Computed values

PBE+D3(BJ) run on ε-InSe (space group P6̄m2, #187), ultrathin sheet, 1L finished: E_vac − E_VBM = 6.00 eV
PBEsol+D3(BJ) run on Bi2 In1 Sb1 Te6, ultrathin sheet (remark: doubtful) finished: E_vac − E_VBM = 5.19 eV
r2SCAN run on zinc-blende CuBr(110) surface, 8.1 Å thick layer finished: E_vac − E_VBM = 5.24 eV
HSE06 run on GaSe, sheet finished: E_vac − E_VBM = 6.25 eV
PBEsol run on Cl1 Cr1 O1, ultrathin sheet finished: E_vac − E_VBM = 5.52 eV
HSE06@PBE run on ordered GeS₀.₅Se₀.₅ (space group P2₁/m, #11), ultrathin sheet, 1L finished: E_vac − E_VBM = 5.07 eV [experiment: GeS0.5Se0.5 (alloy, Pnma): ionisation energy = 5.6 eV (XPS)]
r2SCAN run on SnGe2O6 (space group C2/c), (001) surface, 10.6 Å film finished: E_vac − E_VBM = 7.51 eV
r2SCAN run on As2 Be2 Ca1(112̄0) surface (space group P3̄m1, #164), 3.9 Å thick layer finished: E_vac − E_VBM = 4.64 eV
HSEsol run on ilmenite TiFeO3 (space group R-3), (10-11) surface, 8.3 Å film (remark: doubtful: this k-mesh is coarse for a metal) finished: E_vac − E_VBM = 5.24 eV
revTPSS run on Al1 Bi1 O3(100) surface (space group C2/m, #12), 11.8 Å thick layer finished: E_vac − E_VBM = 5.91 eV
BLYP run on Ba1 Cd1 F1 P1(100) surface (space group P4/nmm, #129), 6.4 Å thick layer finished: E_vac − E_VBM = 3.19 eV
HSE06@PBE run on AlSb (space group F-43m), (110) surface, 6.6 Å film finished: E_vac − E_VBM = 5.25 eV [experiment: ionisation energy = 5.22 eV (single crystal, (110) face, 2e+17 carriers per cm³, 300 K, p-type, photoemission threshold)]
PBE run on antifluorite K₂Se(111) surface (space group Fm3̄m, #225), 4.3 Å thick layer finished: E_vac − E_VBM = 3.27 eV
WC run on Ga5PAs4 (space group R3m), (11-20) surface, 7.9 Å film finished: E_vac − E_VBM = 4.96 eV
PBEsol run on Bi1 Sb3 Se4 Te2, ultrathin sheet finished: E_vac − E_VBM = 5.55 eV
r2SCAN+rVV10 run on Bi1 Ge1 Sb1 Te4 (space group R3m, #160), ultrathin sheet, 1L (remark: doubtful) finished: E_vac − E_VBM = 4.83 eV
PBEsol run on c-Si(110) surface, 9.6-Å-thick slab passivated with hydrogen finished: E_vac − E_VBM = 4.67 eV
PBE+rVV10L run on LaYO3 (space group P-3m1), (11-20) surface, 7.5 Å film finished: E_vac − E_VBM = 4.18 eV
PBE0@PBE run on Ga2 Se3, slab model of the (010) surface, thickness ≈ 12 Å finished: E_vac − E_VBM = 6.42 eV
r2SCAN run on Ge1 Sb2 Te4 (space group R3m, #160), ultrathin sheet, 1L (remark: doubtful) finished: E_vac − E_VBM = 5.24 eV
r2SCAN+D4 run on Al5InTeSe3S2, sheet (remark: doubtful) finished: E_vac − E_VBM = 5.75 eV
HSE06@PBE run on ordered Sn₀.₅Ge₀.₅SSe (space group Pm, #6), ultrathin sheet, 1L (remark: doubtful) finished: E_vac − E_VBM = 6.57 eV
PBE run on SnGeO4, (001) film, about 8 Å thick ({101} on the underlying tetragonal axes) finished: E_vac − E_VBM = 7.26 eV
PBE+D3(BJ) run on ordered Mg₀.₂Zn₀.₈S, slab model of the (112̄0) surface, slab thickness of about 8 Å, surface indexed in the ordered cell finished: E_vac − E_VBM = 6.18 eV
PBE run on Mo1 Se2, ultrathin sheet finished: E_vac − E_VBM = 5.32 eV
PBEsol+D3(BJ) run on tetragonal BiOCl, ultrathin sheet, 1L finished: E_vac − E_VBM = 7.44 eV
PBE run on Al1 In1 N4 Sc1 Y1(010) surface (space group Cm, #8), 3.5 Å thick layer finished: E_vac − E_VBM = 4.05 eV
LDA run on B1 P1, neutral antisite boron on the phosphorus sublattice (B_P) in a sheet, 32-site supercell finished: E_vac − E_VBM = 5.50 eV
PBE+D3(BJ) run on ordered Mg₀.₅Zn₀.₅O(112̄0) surface (space group R3m, #160), 4.9 Å thick layer finished: E_vac − E_VBM = 5.53 eV
LDA run on P2 Te3(010) surface (space group Pnma, #62), 3.8 Å thick layer finished: E_vac − E_VBM = 5.17 eV
HSE06 run on chalcopyrite CuAlTe₂(110) surface, 10.8 Å thick layer finished: E_vac − E_VBM = 5.67 eV
PBEsol run on Se1 Sn3 Te2(112̄0) surface (space group P3̄m1, #164), 8.7 Å thick layer finished: E_vac − E_VBM = 4.50 eV